Calculated properties

Measurements on unstrained Hf2SSe3 (alloy, P-3m1) find a band gap of 1.35 eV (300 K, optical absorption edge). Within LDA, Hf2SSe3 (space group P3m1) (-1% biaxial strain in the (0001) plane) (remark: doubtful: the gap is so narrow that the bands may be crossed or inverted) is found to have a calculated direct band gap of 1.074 eV.